Computed values

[r2SCAN+SOC] TiMnRh2 (space group P4/mmm, #123), with the lattice vectors of ScMnRh2: density of electronic states g(E) within roughly 0.2 eV on either side of the Fermi level = 0.237 states/eV per atom, highest spin moment of any atom = 4.020 Bohr magnetons, maximum absolute local orbital moment = 0.020 Bohr magnetons
[r²SCAN] NbN (space group Fm-3m, #225) (remark: doubtful): density of electronic states g(E) within roughly 0.2 eV on either side of the Fermi level = 0.434 states/eV per atom, C11 = 678.0 GPa, Poisson's ratio ν_H in the Hill approximation = 0.326, speed of sound (longitudinal, polycrystalline) = 7.735 km s⁻¹ [measured: C11 = 608 GPa (295 K, neutron scattering), Poisson's ratio = 0.26 (sound velocity); NbN (hexagonal epsilon-NbN, P63/mmc): longitudinal speed of sound = 8.77 km/s (ceramic, 300 K, ultrasonic interferometry)]
[GGA-PBEsol] CoNi5 (space group P-62m, #189): density of electronic states g(E) within roughly 0.2 eV on either side of the Fermi level = 1.492 states/eV per atom, spin polarization near E_F = -79.23 %, polycrystalline shear modulus in the Voigt-Reuss-Hill approximation = 95.54 GPa, E_VRH = 252.1 GPa, C11 = 383.4 GPa, C12 = 171.1 GPa
[HSE] As2O2Te (space group I4/mmm, #139): density of electronic states g(E) within roughly 0.2 eV on either side of the Fermi level = 0.113 states/eV per atom